Simulation summary

We ran r²SCAN+rVV10 on Nb substituting for Re in cubic ReO3 [Pm-3m] (1 in 8) (remark: doubtful: it includes the strain energy of another functional's geometry) and found that its substitution energy is -3.63 eV.

When Al-site Zr (4-fold site) in θ-aluminum(III) oxide [C2/m] (1 in every 12 substituted) is calculated with GGA-PBE, the lattice parameter a is 11.92 Å, the cell length b is 2.948 Å, the c-axis length is 5.870 Å, the average distance from the dopant site to its 4 nearest neighbors is 2.052 Å and the per-atom volume change ΔV/V0 is 3.281 %.

When K-site Sr (site 2 of 2) in K2MoO4 (potassium orthomolybdate) [P-1] (1 in every 8 substituted) is calculated with r²SCAN, the maximum atom-resolved spin moment is 0.629 μ_B.

We ran WC on TaNb2AsP2 [Cm] (remark: doubtful: it includes the strain energy of another functional's geometry) and found that its ΔE_mix vs. Cm Nb3AsP2 and Cm Ta3AsP2 is 0.573 meV/atom.

When a neutral Co vacancy defect in CoNi [R-3m] (Co-rich limit, 32-atom supercell) is calculated with r²SCAN, the defect formation enthalpy ΔHf is 1.66 eV.

When Mg-site Na (next to 12 Mg) in Mg7V [Fm-3m] (dopant: Na, 3.57%) is calculated with GGA-PBE (remark: not the ground state), the lattice parameter a is 8.863 Å, the average distance from the dopant site to its 12 nearest neighbors is 3.164 Å and the per-atom volume change ΔV/V0 is 0.862 %.

We ran WC on the (10-10) surface of AuCuSn2 [P-3m1] (14.7 Å film) and found that its specific surface energy is 0.96 J m-2.

When Cu3VSe3S [R3m] is calculated with GGA-PBE, the directional harmonic mean hole mass ⟨1/mh*⟩⁻¹ is 0.604 mₑ, the G_Hill is 21.65 GPa, the VRH Young's modulus is 54.24 GPa, the highest phonon frequency at q = 0 for the cell used in the calculation is 413.6 cm⁻¹, the ΔE_mix vs. P-43m Cu3VS4 and P-43m Cu3VSe4 is -1.656 meV/atom and the ν_VRH is 0.253.

We ran GGA-PBEsol on a HfTiN(100) slab [Cmmm] (7.0 Å thick) and found that its work function Φ is 3.62 eV.

When a NiAs-type titanium monosulphide(10-10) slab (8.5 Å thick) is calculated with GGA-PBE, the ⟨dNN⟩ is 2.399 Å, the distance between the top and bottom atomic planes of the slab is 7.542 Å and the closest atom–atom distance is 2.338 Å.

We ran PBE+D3(BJ) on a freestanding sheet of bismoclite (bismuth(III) oxychloride) (1-layer-thick film) and found that its formation enthalpy is -1.32 eV/atom.

In the lab, GeSe (Pnma) shows an electron affinity of 4.27 eV (ionisation energy less the band gap). We ran rSCAN on a sheet of alpha-GeSe [Pnma] (3 layers) and found that its electron affinity is 3.68 eV.

When In2Ga3AlAsP5 [Cm] is calculated with GGA-PBEsol, the calculated band gap is 0.99 eV.

When Y4HfTi2SnO14 [C2/m] is calculated with GGA-PBEsol (remark: doubtful), the directional harmonic mean hole mass ⟨1/mh*⟩⁻¹ is 1.111 mₑ.

We ran GGA-PBEsol on Zn-site Pd in Li2CdZnP2 [R3m] (biaxially strained by +2% in the (0001) plane ({111} in cubic notation), substituted fraction 1/4) (remark: doubtful) and found that its substitution energy is 0.49 eV.

We ran vdW-DF-cx on MoNi [P4/mmm] and found that its electronic density of states near the Fermi level (within about 0.2 eV) is 1.112 states/eV per atom and its ⟨vF⟩ is 3.780 10⁵ m/s.

When cubic perovskite BiAlO3 [Pm-3m] is calculated with r²SCAN, the me* is 0.21 mₑ.

We ran LDA on Bi3AsSe6 [Cm] (remark: doubtful: the gap is so narrow that the bands may be inverted) and found that its me* is 0.28 mₑ.

When neutral Y on the La site in LaYAl2O6 [R32] (40 atoms per supercell) is calculated with WC, the calculated widest band gap in the vicinity of the Fermi level is 4.621 eV and the calculated E_gap (HOMO-LUMO) is 4.621 eV.

As measured, ZrN (Fm-3m) has a work function of 3.9 eV. When the (001) surface of rock-salt ZrN [Fm-3m] (9.1 Å film) is calculated with GGA-PBEsol, the work function Φ is 2.17 eV.

When a Ga2AlSb3(100) slab [Imm2] (4.3 Å thick) is calculated with GGA-PBEsol, the calculated minimum direct band gap is 1.310 eV.

When a CoCu3(001) slab [C2/c] (5.3 Å thick) is calculated with GGA-PBEsol, the electronic density of states near the Fermi level (within about 0.2 eV) is 0.940 states/eV per atom, the spin polarization around the Fermi energy is -70.46 % and the maximum atom-resolved spin moment is 1.652 μ_B.

We ran rev-vdW-DF2 on AlBCO [P3m1] and found that its bulk modulus B0 is 98 GPa.

In the lab, NaF (Fm-3m) shows an electronic permittivity of 1.74 (rocksalt, long-wavelength electronic) and a refractive index of 1.32 (visible spectrum). When rocksalt sodium fluoride [Fm-3m] is calculated with GGA-PBE, the average high-frequency dielectric constant is 1.852, the static refractive index n(0) averaged over directions is 1.361 and the birefringence n∥ − n⊥ relative to the optic axis is 0.000.

When a freestanding sheet of Sb2SeTe2 [R3m] (2-layer slab) is calculated with PBE+D3(BJ), the directional harmonic mean hole mass ⟨1/mh*⟩⁻¹ is 0.231 mₑ.

We ran GGA-PBEsol on a HgP4(010) slab [P21/c] (10.4 Å thick) and found that its ionization potential is 4.95 eV.

When a gamma titanium monoaluminide(110) slab (16.0 Å thick) is calculated with PET-MAD-S 1.6 (machine-learned potential), the specific surface energy is 1.89 J m-2.

When the (11-20) surface of VSiC2 [R3m] (9.2 Å film) is calculated with LDA, the electronic density of states near the Fermi level (within about 0.2 eV) is 0.463 states/eV per atom.

We ran r²SCAN on a Ga2AlP3(100) slab [I-4m2] (5.8 Å thick) (remark: doubtful: it includes the strain energy of another functional's geometry) and found that its specific surface energy is 1.01 J m-2.

We ran PBE+D3(BJ) on a freestanding sheet of chloromagnesite (anhydrous magnesium chloride) (3-layer slab) (remark: doubtful) and found that its average spacing between adjacent layers is 5.862 Å.

When an InGaS3(10-10) slab [R32] (7.4 Å thick) is calculated with GGA-PBE, the ionization potential is 6.28 eV.

When a neutral Nb self-interstitial in BaTaNb2O6 [Amm2] (30 atoms per supercell) is calculated with GGA-PBE, the electronic density of states near the Fermi level (within about 0.4 eV) is 0.334 states/eV per atom.